- L10 NiPt: SevenNet-l3i5 (machine-learned potential) formation enthalpy -0.11 eV atom⁻¹ [observed: Pt0.5Ni0.5 (alloy, Fm-3m): formation enthalpy = -9.264 kJ/mol (298 K, solid solution, from solid Pt and Ni)]
- rhombohedral KBe2BO3F2 (space group #155), V_K^{0}, 36-atom host supercell: GGA-PBE net μ_spin per cell 1 μ_B, largest local magnetic moment (spin contribution) 0.079 μ_B
- orthorhombic GeSc2SeTeS2 (space group #44): PET-OMAD-S (machine-learned potential) (remark: doubtful: the cell and its end members may not have kept one structure) formation energy referenced to the Imm2 phases of GeSc2SeTe3 and GeSc2SeS3 17.62 meV/atom
- wurtzite gallium antimonide: PET-MAD-S 1.6 (machine-learned potential) formation enthalpy -0.22 eV atom⁻¹ [observed: GaSb (zincblende, F-43m): formation enthalpy = -44 kJ/mol (298 K)]
- monoclinic Li2ScBiS4 (010) surface (space group #12), film 7.6 angstroms in thickness: SCAN VBM depth below vacuum 5.87 eV
- Y2Te2S, nanosheet: rSCAN EA 5.08 eV
- orthorhombic ruthenium disulphide (001) surface (space group #58), film 14.4 angstroms in thickness: PET-OMAD-S (machine-learned potential) surface formation energy 1.60 J/m²
- schiavinatoite (BNbO4): GGA-PBE (remark: doubtful) electron effective mass 5.90 mₑ
- ThNiIn (space group P-62m), (10-10) surface, 12.5 Å film: r2SCAN meta-GGA electronic DOS in a window of about ±0.2 eV centered on the Fermi energy 0.676 states/eV per atom
- cubic CsRbTl2Cl6 (space group #216): MS2 (remark: doubtful: it includes the strain energy of another functional's geometry) formation energy referenced to the Fm-3m phases of CsTlCl3 and RbTlCl3 0.158 meV/atom
- trigonal InAl2P2As (space group #156), V_P^{0} (next to 3 Al and 1 In), 24-site supercell, all Δμ = 0 relative to the elemental phases: vdW-DF2 (remark: doubtful: it includes the strain energy of another functional's geometry) energy of formation 2.84 eV
- monoclinic Na4MnNiCl8 (space group #10): GGA-PBE electron effective mass 2.94 mₑ
- monoclinic PdNiSi (space group #8), As_Si (next to 4 Ni and 5 Pd), substitution level 1/9: PET-MAD-S 1.6 (machine-learned potential) substitutional energy 1.03 eV
- BN (space group P-6m2), sheet, 2 layers: HSE06 hybrid DFT computed E_gap 5.76 eV [observed: BN (P-6m2): optical gap = 5.83 eV (film, 1 layer, UV-vis absorption)]
- Th4AsP3 (space group Im-3m): r2SCAN meta-GGA ρ_calc 9.894 g/cm^3, avg. NN distance rNN 3.103 Å, a 7.165 Å, average bond length from P to its 8 closest atoms 3.103 Å, average bond length from As to its 8 closest atoms 3.103 Å
- wurtzite gallium(III) phosphide (10-10) surface, film 13.5 angstroms in thickness: GGA-PBE computed minimum direct energy gap 1.505 eV [observed: GaP (P63mc): band gap = 2.19 eV (nanostructure, film, 10 K, photoluminescence excitation)]
- monoclinic SnGe3O8 (space group #3): GGA-PBEsol average ε∞ 4.671, orientationally averaged refractive index in the long-wavelength limit 2.161
- orthorhombic GaAlNP (space group #25): DFT-LDA (remark: doubtful) electronic DOS in a window of about ±0.4 eV centered on the Fermi energy 0.051 states/eV per atom
- Pd4Se (space group P-421c): GGA-PBEsol a 5.223 Å, cell parameter along the c axis 5.639 Å, ρ_calc 10.89 g/cm^3, avg. NN distance rNN 2.455 Å, minimum distance between any two atoms 2.455 Å [observed: a = 5.23, c = 5.643 Å, density = 10.74 g/cm³ (pycnometry)]
- InAlPAs (space group P3m1), S substituting for P, 1 in 9: GGA-PBE a 4.120 Å, cell parameter along the c axis 6.806 Å, ⟨dNN⟩ (dopant site, 4-fold coordination) 2.587 Å, per-atom volume change ΔV/V0 0.799 %
- MoNi (space group P4/mmm), (101) surface, 8.6 Å film: GGA-PBEsol computed E_gap 0.00 eV
- trigonal TaWSe2Te2 (space group #156), Bi_Se (next to 3 Ta), doped at 1 in 8, biaxially strained by +2% in the (0001) plane: DFT-LDA electronic DOS in a window of about ±0.4 eV centered on the Fermi energy 0.428 states/eV per atom
- MgZnSi2O6 (space group R3), Sb substituting for Si (site 1 of 2), 1 in 8: HSE06 hybrid DFT computed largest gap near EF 3.469 eV, computed gap between the highest occupied and lowest unoccupied levels 1.202 eV, net μ_spin per cell 1 μ_B, largest local magnetic moment (spin contribution) 0.157 μ_B
- zinc-blende SiGe: GGA-PBE volume 22.1 A^3/atom